Simulation summary

Within optB88-vdW, a neutral Hf vacancy in Ti2HfCN2 [P-3m1] (24-atom cell) is found to have a DOS within ~0.4 eV of E_F of 0.227 states/eV per atom. Ag2CuSn [Pmn2_1] was studied in DFT-PBEsol, where its volume per atom equals 16.8 A^3/atom. Within PET-MAD-S 1.6 (machine-learned potential), a (100) slab of Ga3P2As [I-4m2] (film 5.8 angstroms in thickness) is found to have a specific surface energy of 0.85 J m-2. Within SevenNet-l3i5 (machine-learned potential), MnCoBi3Sb [Pm] (remark: doubtful: it relaxed to a cell whose proportions differ from the given one's by over 8%) is found to have a G_VRH of 19.68 GPa, an isotropic Young's modulus in the Voigt–Reuss–Hill (VRH) scheme of 53.31 GPa, a maximum zone-centre phonon frequency ω_max of the modelled cell of 201.7 cm-1 and an alloy formation enthalpy from the P2/m parent compounds MnCoSb4 and MnCoBi4 of 8.521 meV per atom. The (010) surface of monoclinic NaOH [P21/m] (5.1 Å film) was studied in DFT-PBEsol, where its film thickness (nucleus to nucleus) equals 4.612 angstrom and its minimum nearest-neighbour distance equals 0.980 angstrom. Within MS2, a (100) slab of NaAlGe [P4/nmm] (film 4.2 angstroms in thickness) is found to have a conduction band minimum below the vacuum level of 2.87 eV. Within DFT (LDA), the (11-20) surface of GeC [R-3m] (6.5 Å film) is found to have a vacuum work function of 4.89 eV. Within DFT-HSE06, the (11-20) surface of In4AlP3As2 [R3m] (4.2 Å film) is found to have a theoretical band gap E_g of 2.47 eV. Within PET-OMAD-S (machine-learned potential), TiTa4VC4 [C2/m] is found to have a G_VRH of 129.4 GPa and an isotropic Young's modulus in the Voigt–Reuss–Hill (VRH) scheme of 328.2 GPa. Within DFT-PBE, a neutral Al vacancy in Hf4Al2CN [P-3m1] (32-atom cell, from the pure elements) is found to have an E_form of 3.04 eV. A (010) slab of NiCu4Al5 [Cm] (film 6.1 angstroms in thickness) was studied in DFT-PBEsol (remark: doubtful), where its DOS within ~0.2 eV of E_F equals 0.491 states/eV per atom. Ga4Al3As7 [R3m] was studied in HSE06@PBE, where its theoretical maximum bandgap in the neighbourhood of the Fermi energy equals 1.607 eV and its theoretical gap between the highest occupied and lowest unoccupied levels equals 1.607 eV. As measured, SrZrO3 (Pnma) has a volume of 13.79 Å³/atom (diffraction). orthorhombic perovskite SZO [Pnma] was studied in rigid-ion Morse (force field), where its volume per atom equals 14.0 A^3/atom. A neutral oxygen vacancy (site 3 of 4) in MnZnO2 [P1] (simulation box of 32 atoms) was studied in revPBE, where its net spin magnetization integrated over the cell equals 0.000 Bohr magnetons and its largest local magnetic moment (spin contribution) equals 4.336 Bohr magnetons. Substitutional molybdenum on the titanium site in Ti2CN [R-3m] (1 of 14 replaced) was studied in optB86b-vdW, where its DOS within ~0.4 eV of E_F equals 0.315 states/eV per atom. A (001) slab of Fe2TiO5 (ferric titanate) [Cmcm] (film 15.2 angstroms in thickness) was studied in DFT-PBE (remark: not the ground state), where its average nearest-neighbor distance equals 1.905 angstrom, its film thickness (nucleus to nucleus) equals 13.73 angstrom and its minimum nearest-neighbour distance equals 1.792 angstrom.